First-principles data

Compound; Space group; System; measured; Method; Result
RhPt3; I4/mmm; -; RhPt3 (alloy, Fm-3m): Young's modulus 201.3 GPa (compiled from Darling); r²SCAN; "shear modulus 90 GPa; Young's modulus 242 GPa"
Sc4AsS3; R-3m, No. 166; -; -; r2SCAN+rVV10; formation energy -2.02 eV per atom
Rh3B; Pnma, No. 62; -; -; r²SCAN; magnetic moment 0.00 μB per atom
TeSe3O9; Cc; -; -; HSE06; calculated least direct gap 3.70 eV
ReMnIr6; P4/mmm, No. 123; double counting: fixed, bands: pbesol, kelvin: 600; -; PBEsol+DMFT at 600 K with a fixed double counting; magnetic ions' share of the states at the poorer edge of the gap by DMFT, taken as 0 if there is no gap or a wide band sets it 0.00 %
YAG (Y3Al5O12); Ia-3d, No. 230; -; band gap 8.0 eV; HSE06; calculated band gap 6.26 eV
olivine-type Mg2SnS4; -; -; density 3.237 g/cm³ (orthorhombic, single crystal, calculated from X-ray cell); r²SCAN; "density 3.21 g/cm³; energy above competing phases 10 meV/atom; cohesive energy 3.80 eV/atom"
SnNbS2; P63/mmc, No. 194; -; density 5.51 g/cm³ (X-ray density, X-ray powder diffraction); r²SCAN; "density 5.42 g/cm³; energy above competing phases -1 meV/atom; cohesive energy 4.86 eV/atom; states at Fermi level 0.28 per eV per atom"